Calculated properties

## Cs2TeI6 (Fm-3m)
vdW-DF3-opt2 results
unit-cell parameter a: 11.620 Å
experiment: a = 11.691 Å (single crystal, 293 K, single-crystal X-ray diffraction)